Al16CrSn7O32 (aluminum chromium tin oxide) (space group Cm) / HSE06 / calculated VBM–CBM gap: 3.4 eV
intermetallic Fe7Co24Pd (space group Pm-3m) / r²SCAN / calculated VBM–CBM gap: 0.0 eV
BaPtGe (barium platinum germanide) (space group P213) / r²SCAN / calculated VBM–CBM gap: 0.0 eV
Sr2AuP (strontium gold phosphide) (space group P21/m) / HSE06 / calculated VBM–CBM gap: 1.2 eV
γ-In2Se3 / HSE06 / calculated VBM–CBM gap: 2.0 eV; vs experiment: band gap 1.81 eV (γ)
intermetallic La3Pt4Al4 (space group Immm) / r²SCAN / calculated VBM–CBM gap: 0.0 eV
Nb3Sb2Te5 (space group Pm-3m) / r2SCANh / calculated VBM–CBM gap: 1.0 eV
HgInAlS4 (space group I-4) / HSE06 / calculated VBM–CBM gap: 2.6 eV
HfGa26As27 (hafnium gallium arsenide) (space group F-43m) / HSE06 / calculated VBM–CBM gap: 0.0 eV
AgAsS (space group Pnma) / QSGW / calculated VBM–CBM gap: 1.0 eV
Ge5TeSe4 (space group C2/m) / G0W0 with spin-orbit coupling / calculated VBM–CBM gap: 0.1 eV
AgIn2Te4 (space group R-3m), no spin / r2SCAN+rVV10 / calculated VBM–CBM gap: 0.0 eV
příbramite (CuSbSe2) (space group Pnma) / HSE06 / calculated VBM–CBM gap: 1.2 eV; vs experiment: band gap 1.04 eV (powder, diffuse reflectance)
Sr2Sc2O5 (strontium scandium oxide) (space group C2/m), start: r²SCAN / GW (G₀W₀@r2SCAN) / calculated VBM–CBM gap: 5.8 eV
Sc5SiS4 (space group I4/m) / PBEsol / calculated VBM–CBM gap: 0.0 eV
c-BAs / HSEsol / calculated VBM–CBM gap: 1.8 eV; vs experiment: band gap 1.83 eV (zincblende, single crystal, UV-Vis transmission)
intermetallic Hf2TcOs (space group Fm-3m) / r²SCAN / calculated VBM–CBM gap: 0.0 eV
cubic double perovskite TaScBa2O6 / HSE06 / calculated VBM–CBM gap: 4.7 eV; vs experiment: band gap 4.66 eV (powder, diffuse reflectance)
CaCrO4 (calcium chromium oxide) (space group I41/amd) / HSE06 / calculated VBM–CBM gap: 3.8 eV
intermetallic Mg3Ni2Al9 (space group Immm) / r2SCAN+rVV10 / calculated VBM–CBM gap: 0.0 eV
KBaRhH6 (space group F-43m) / evGW0 / calculated VBM–CBM gap: 5.2 eV
BaPdGe2 (barium palladium germanide) (space group Cmcm) / r2SCAN+rVV10 / calculated VBM–CBM gap: 0.0 eV
Ta2Nd2O7Cl2 (space group C2/m) / HSE06 (remark: 4f levels left out) / calculated VBM–CBM gap: 4.7 eV
Cs2SnGe3O9 (space group P63/m) / HSE06 / calculated VBM–CBM gap: 4.7 eV